First-principles data

* Rb4RhAuC4 (P-3m1): optB88-vdW ΔE_f 0.04 eV per atom
* FeCo4Ni3 (P-4m2): GGA-PBE (remark: doubtful: it includes the strain energy of another functional's geometry) ΔE_f -0.02 eV per atom
* L12 PdCu3, -2% biaxial strain in the (001) plane: DFT-LDA density of states N(E) averaged over approximately E_F ± 0.2 eV 0.354 states/eV per atom, strain energy per atom 6.642 meV per atom, half-trace of the in-plane stress tensor (compression negative) -4.299 GPa
* NbVW2 (P2/m), +2.4% uniaxial strain along [010]: GGA-PBE density of states N(E) averaged over approximately E_F ± 0.2 eV 0.804 states/eV per atom, avg. Fermi velocity v_F 4.733 10⁵ m/s, strain energy per atom 4.797 meV per atom, longitudinal stress in uniaxial tension (+) or compression (−) 3.959 GPa
* Mg4Zn3O7 (R-3m), R-3m order with 43% unlike pairs: MACE-MPA-0 (machine-learned potential) lowest optical-branch frequency at the BZ center (negative for an imaginary mode) 66.53 cm⁻¹
* InCuO (Cmme): DFT-LDA cell length a 5.868 Å, cell parameter along the b axis 8.499 Å, lattice parameter c 3.903 Å, D_calc 6.632 g/cm³, mean NN distance 1.971 Å
* Gd2Ru3Tl9 (Cmcm): PBE+U ΔE_f 0.17 eV per atom
* SrCaTi2O6 (P4/mmm): GGA-PBE cell length a 3.916 Å, lattice parameter c 7.828 Å, D_calc 4.419 g/cm³, mean NN distance 2.112 Å
* Ta2W2C3N (Fmm2), -4.5% biaxial strain in the (001) plane: GGA-PBEsol calculated electronic band gap 0.00 eV
* HfMoS4 (Pm), +2% biaxial strain in the (001) plane: DFT-LDA density of states N(E) averaged over approximately E_F ± 0.2 eV 0.574 states/eV per atom
* HfZrSi2O8 (Pmmm): HSE06 hybrid DFT calculated electronic band gap 3.61 eV
* TiNiGeSi (Pm): GGA-PBEsol shortest Ti–neighbor distance in the first coordination shell 2.566 Å, longest center-to-vertex distance in the Ti coordination polyhedron 3.250 Å
* Cs3AgO (P63/mmc), -3% biaxial strain in the (10-10) plane: GGA-PBEsol (remark: doubtful) hole effective mass (harmonic mean over directions) 1.196 m_0
* YAl2N3 (Cmcm): GGA-PBE average volume per atom 11.0 Å3/atom
* half-Heusler TiCoSb, at 2 GPa: MACE-MPA-0 (machine-learned potential) (remark: without LO-TO splitting) maximum zone-center phonon frequency (no LO-TO splitting) 237 cm⁻¹ [observed: TiCoSb (half-Heusler, F-43m) at ambient pressure: highest zone-centre phonon = 264 cm⁻¹ (300 K, Raman spectroscopy)]
* CdZn5Se3Te3 (P3m1): r2SCAN+rVV10 calculated minimum direct band gap 0.516 eV
* LaHg2 (P6/mmm), on the lattice of LaGa2: GGA-PBEsol lowest optical-branch frequency at the BZ center (negative for an imaginary mode) -84.22 cm⁻¹
* CsTlPb2F6 (R3), -1% biaxial strain in the (0001) plane: PBE0@PBE calculated electronic band gap 5.19 eV
* LaNi3Sn2 (P6/mmm): PET-OMat-S (machine-learned potential) ΔE_f -0.33 eV per atom
* VN (P63/mmc), -1% biaxial strain in the (0001) plane: GFN1-xTB (tight binding) (remark: without LO-TO splitting) maximum zone-center phonon frequency (no LO-TO splitting) 462 cm⁻¹
* Pb4SSeTe2 (C2/m): DFT-LDA (remark: doubtful: the gap is so narrow that the bands may be inverted) hole effective mass (harmonic mean over directions) 0.085 m_0
* Al5PAs4 (R3m): GFN1-xTB (tight binding) second-order elastic constant C44 25.30 GPa, ν_H 0.310, Vickers hardness predicted by an empirical model 4.448 GPa, aggregate compressional wave velocity V_P 5.465 km/s, transverse elastic wave velocity in the polycrystal 2.868 km/s, θ_D from elastic constants 343.0 K
* TiO2 (P42/nmc), at 4 GPa: DFT-LDA average volume per atom 9.1 Å3/atom [observed: TiO2 (P42/mnm) at ambient pressure: volume = 10.40 Å³/atom (diffraction)]
* DyFe2Co2B (Cmm2): GGA-PBE ΔE_f -0.29 eV per atom